crystal; space group; system; theory; remark; result; observed
pyrite-type palladium diarsenide; -; -; r2SCAN; -; "lattice parameter along the a axis 6.029 Å; calculated density 7.766 g/cm^3; mean nearest-neighbour distance 2.454 Å; min. internuclear distance 2.422 Å"; a = 5.97 Å (C2 (pyrite type)), density = 7.9 g/cm³
Mg4Ge2SnSiN8; P1; -; PBEsol; -; ΔE_mix vs. Pc Mg2GeSiN4 and Pc Mg2GeSnN4 -0.566 meV per atom; -
Li2Ag4SnGe; R-3m; neutral Li on the Ge site, 32-atom cell; PBE; doubtful; D(E) averaged from about 0.4 eV below to about 0.4 eV above EF 0.229 states/eV per atom; -
GaAlNAs; P3m1; (11-20) facet, 7.1 Å film; PBE; -; electron affinity 4.3 eV; -
delta-AuSn; P63/mmc; -; PET-MAD-S 1.6 (machine-learned potential); -; average volume per atom 23 Å3/atom; volume = 22.35 Å³/atom (diffraction)
WMoSSe3; P3m1; Ta on the W site (next to 3 S and 3 Se), 1 in 6; PBE+D3(BJ); -; ΔE_sub -0.8 eV; -
MgCdSTe; P3m1; Ag on the Cd site, under +1% of biaxial strain in the (0001) plane (on the ordered crystal's own axes), 25% Ag; LAK; doubtful: the moment doesn't fit the electron count, so bands are partly filled on this k-mesh; "net μ_spin per cell 0.522 μ_B; largest local spin magnetic moment μ_spin 0.128 μ_B"; -
InGaSe2; R3m; ultrathin sheet, 3 layers; HSE06; doubtful; ionization potential (IP) 6.0 eV; -